Task: estimate the GGA-PBE result for Co2Pt2VGe (P-6m2) (remark: doubtful).
Answer: mean density of states in a window of roughly ±0.2 eV centred on EF 0.773 states/eV per atom, spin polarization ratio near the Fermi energy 3.69 % and largest local spin magnetic moment μ_spin 1.308 μ_B

Experimentally, AlGaO3 (alloy, R-3c) has a band gap of 6.45 eV (film, XPS energy-loss onset).
Q: What does PBEsol+D3(BJ) give for AlGaO3 (R-3c)?
A: The computed direct gap Eg,dir is 3.028 eV.

Task: estimate the GGA-PBE result for PdCoRuSi6 (Imm2).
Answer: ΔEf -0.35 eV/atom

Task: estimate the GGA-PBEsol result for MoTiNa2O6 (R3) (ε_biax = +3% in the (0001) plane) (remark: doubtful).
Answer: orientationally averaged effective hole mass (harmonic average) 2.111 m_e

Task: estimate the GGA-PBEsol result for Cu2PF (R-3m) (at 6 gigapascals).
Answer: length of lattice vector a 2.922 Å, c 18.68 Å, crystallographic density Dx 6.388 g/cm³, average nearest-neighbour interatomic distance 2.294 Å, shortest P–neighbor distance in the first coordination shell 2.299 Å and first-shell P bond distance (max.) 2.299 Å

Task: estimate the HSEsol result for TiSiC2 (P3m1).
Answer: computed band gap 1.43 eV

Experiment gives MoWS2Se2 (alloy, P63/mmc) an optical gap of 1.74 eV (nanostructure, UV-Vis absorbance).
Task: estimate the HSE06@PBE result for MoWS2Se2 (P-6m2) (ε_biax = -3% in the (0001) plane).
Answer: computed band gap 1.34 eV

Q: What does GLLB-SC give for Ga5InN6 (Cm) (ε_[001] = +2%, uniaxial)?
A: The electron effective mass is 0.15 m_e.

Task: estimate the SCAN result for ordered Ge0.5Si0.5O2 (P-3m1).
Answer: orientationally averaged effective hole mass (harmonic average) 1.940 m_e

Task: estimate the GGA-PBE result for Pt2SnZrS8 (C2/m).
Answer: crystallographic density Dx 5.295 g/cm³, average nearest-neighbour interatomic distance 2.446 Å, length of lattice vector a 12.14 Å, lattice parameter b 7.248 Å, c 7.430 Å and lattice parameter β (conventional cell) 124.7 deg

Task: estimate the WC result for SnPtCdLi (F-43m).
Answer: atomic volume 17.3 Å^3/atom

Q: What does GGA-PBE give for WMo3 (C2/m) (R-3m order)?
A: The mean density of states in a window of roughly ±0.4 eV centred on EF is 0.611 states/eV per atom and the E − E(P2/m ordering) is 0.100 meV atom⁻¹.

Task: estimate the GGA-PBEsol result for AuAg3Mg4 (Im-3m) (ε_biax = -0.75% in the (001) plane) (remark: doubtful: the k-mesh, or the interpolation on it, may be too coarse).
Answer: atomic volume 17.4 Å^3/atom

Experiment gives BPO4 (I-4) a volume of 10.38 Å³/atom (diffraction).
Task: estimate the GGA-PBE result for cristobalite-type BPO4.
Answer: atomic volume 11.0 Å^3/atom

Task: estimate the PBE+D3(BJ) result for PtHfTe4 (P2/m) (remark: without LO-TO splitting).
Answer: highest phonon wavenumber at q = 0 (without LO–TO splitting) 170 cm^-1

Task: estimate the r2SCAN meta-GGA result for PbMgO2 (P4mm).
Answer: computed band gap 2.05 eV